{"compound": "Ge1 Si2", "space_group": "I-4m2, no. 119", "method": "GFN1-xTB (tight binding)", "remark": "without LO-TO splitting", "maximum zone-center phonon frequency (no LO-TO splitting) [cm⁻¹]": 433}
{"compound": "C2 Hf1 N5 Ti6", "space_group": "R3m, no. 160", "method": "MACE-MPA-0 (machine-learned potential)", "remark": "without LO-TO splitting", "maximum zone-center phonon frequency (no LO-TO splitting) [cm⁻¹]": 679}
{"compound": "TiO2-II", "space_group": "Pbcn", "method": "GGA-PBE", "static εr": 82.0, "measured": "TiO2 (phase not stated): static permittivity = 100 (typical value)"}
{"compound": "Ge1 N2 Zr1", "space_group": "P-6m2, no. 187", "method": "r²SCAN", "volume [Å³/atom]": 12.8}
{"compound": "ordered Sc0.5In0.5N", "space_group": "R-3m, no. 166", "method": "r²SCAN", "remark": "without LO-TO splitting", "maximum zone-center phonon frequency (no LO-TO splitting) [cm⁻¹]": 627}
{"compound": "ordered Mo0.5W0.5S2", "space_group": "P-6m2, no. 187", "method": "LDA", "theoretical bandgap energy [eV]": 0.86, "measured": "Mo0.5W0.5S2 (alloy, P63/mmc): band gap = 1.4 eV (photoluminescence at ambient conditions)"}
{"compound": "Ni1 Pt1 Si2", "space_group": "Pmn2_1, no. 31", "method": "WC", "N(E) within ~0.2 eV of EF [states/eV per atom]": 0.291}
{"compound": "Mo2 Se8 Ta1 W1", "space_group": "Pmm2, no. 25", "system": "under biaxial strain of +1.5% in the (010) plane", "method": "vdW-DF-cx", "N(E) within ~0.4 eV of EF [states/eV per atom]": 0.239}
{"compound": "SrTiO3", "space_group": "P4mm", "method": "PET-OMat-S (machine-learned potential)", "volume [Å³/atom]": 12.3, "measured": "SrTiO3 (Pm-3m): volume = 11.91 Å³/atom (diffraction)"}
{"compound": "TaSnTe4", "system": "sheet, +3% biaxial strain in its plane", "method": "PET-OMAD-S (machine-learned potential)", "lowest zone-centre optic mode frequency (negative when imaginary) [cm⁻¹]": 19.34}
{"compound": "Ca1 P2 Zn2", "space_group": "P-3m1, no. 164", "system": "under biaxial strain of +0.75% in the (11-20) plane", "method": "GLLB-SC", "hole effective mass (harmonic mean over directions) [mₑ]": 0.258}
{"compound": "Cl2 P2 Sn1 Zr1", "system": "nanosheet, same cell size and shape as ZrTiP2Cl2", "method": "LDA", "N(E) within ~0.2 eV of EF [states/eV per atom]": 0.349}
{"compound": "α-silicon nitride", "space_group": "P31c, no. 159", "system": "under biaxial strain of -0.8% in the (10-10) plane", "method": "GFN1-xTB (tight binding)", "ΔE vs. the undeformed cell [meV atom⁻¹]": 1.607, "mean in-plane stress (negative in compression) [GPa]": -2.831}
{"compound": "ordered NaCl0.8Br0.2", "space_group": "R-3m, no. 166", "system": "under biaxial strain of -0.75% in the (0001) plane", "method": "PET-OMat-S (machine-learned potential)", "ΔE vs. the undeformed cell [meV atom⁻¹]": 0.343, "mean in-plane stress (negative in compression) [GPa]": -0.309}
{"compound": "ZrTiO4", "space_group": "Cmmm", "system": "-1.6% biaxial strain in the (100) plane", "method": "GGA-PBEsol", "remark": "without LO-TO splitting", "maximum zone-center phonon frequency (no LO-TO splitting) [cm⁻¹]": 814, "measured": "unstrained ZrTiO4 (zirconium titanate, Zr/Ti disordered, Pbcn): highest zone-centre phonon = 790 cm⁻¹ (powder, Raman spectroscopy)"}
{"compound": "Al1 Au1 C2 Mn6", "space_group": "P4/mmm, no. 123", "method": "GGA-PBE", "D_calc [g/cm3]": 8.257, "average nearest-neighbour interatomic distance [Å]": 2.086, "cell length a [Å]": 3.848, "cell length c [Å]": 7.845, "Al-site bond length averaged over the 12 nearest neighbours [Å]": 2.661}
{"compound": "ScRe2SiC", "space_group": "Cmcm", "method": "GGA-PBE", "lowest zone-centre optic mode frequency (negative when imaginary) [cm⁻¹]": 54.94}
{"compound": "N8 Si3 Zr3", "space_group": "C2, no. 5", "method": "SevenNet-0 (machine-learned potential)", "heat of formation [eV/atom]": -1.14}
{"compound": "LaCuOTe", "space_group": "P4/nmm", "method": "GGA-PBEsol", "volume [Å³/atom]": 19.6}
{"compound": "TiVCSi", "space_group": "R3m", "system": "on the lattice of ZrVCSi", "method": "r²SCAN", "average nearest-neighbour interatomic distance [Å]": 2.267, "Ti-site bond length averaged over the 3 nearest neighbours [Å]": 2.141}
{"compound": "Bi1 Fe1 O3", "space_group": "Pm-3m, no. 221", "method": "GGA-PBEsol", "magnetization M [μB per atom]": 0.54, "measured": "Bi1 Fe1 O3 (perovskite): saturation moment per atom = 0.01 μB (in a saturating field, 5 K, weak ferromagnetism of canted antiferromagnet, epitaxial film, SQUID magnetometry)"}
{"compound": "wurtzite indium arsenide", "system": "uniaxial [1-100] strain of -1%", "method": "GGA-PBE", "theoretical bandgap energy [eV]": 0.00, "measured": "InAs (wurtzite, P63mc): band gap = 0.48 eV (nanostructure, 10 K, polarized photocurrent spectroscopy)"}
{"compound": "Ge2 Ni3 Pt1 Si2", "space_group": "P4mm, no. 99", "system": "under biaxial strain of -3% in the (001) plane", "method": "GGA-PBEsol", "N(E) within ~0.2 eV of EF [states/eV per atom]": 0.322}
{"compound": "Hf1 O6 Sr2 Ti1", "space_group": "I4/m, no. 87", "system": "under biaxial strain of +2.4% in the (001) plane", "method": "GGA-PBEsol", "remark": "doubtful", "hole effective mass (harmonic mean over directions) [mₑ]": 1.649, "ΔE vs. the undeformed cell [meV atom⁻¹]": 13.28}
{"compound": "gallium phosphide", "space_group": "R-3m, no. 166", "system": "under biaxial strain of +1% in the (11-20) plane", "method": "MACE-MPA-0+D3(BJ) (machine-learned potential)", "ΔE vs. the undeformed cell [meV atom⁻¹]": 2.243, "mean in-plane stress (negative in compression) [GPa]": 1.789}
{"compound": "Al1 Mo4 S8", "space_group": "F-43m, no. 216", "method": "WC", "remark": "doubtful: it includes the strain energy of another functional's geometry", "heat of formation [eV/atom]": -0.99}
{"compound": "Ga4 Mg3 N8 Zn3", "space_group": "C2, no. 5", "method": "GGA-PBEsol", "volume [Å³/atom]": 11.7}
{"compound": "Hf1 O8 Ti1 Zr2", "space_group": "Pmm2, no. 25", "method": "SevenNet-0 (machine-learned potential)", "volume [Å³/atom]": 11.2}
{"compound": "ordered GaP0.75Sb0.25", "space_group": "Amm2, no. 38", "method": "r²SCAN", "volume [Å³/atom]": 22.2}
{"compound": "In2 N1 P1", "space_group": "P3m1, no. 156", "system": "at a pressure of 2 GPa", "method": "GGA-PBEsol", "volume [Å³/atom]": 19.7}
{"compound": "Au1 In1 Mn1 Ni1", "space_group": "F-43m, no. 216", "method": "PET-OMat-S (machine-learned potential)", "heat of formation [eV/atom]": -0.05}
{"compound": "Hf1 Pt1 S4", "space_group": "P2/m, no. 10", "method": "GGA-PBE", "theoretical lowest direct bandgap [eV]": 0.931}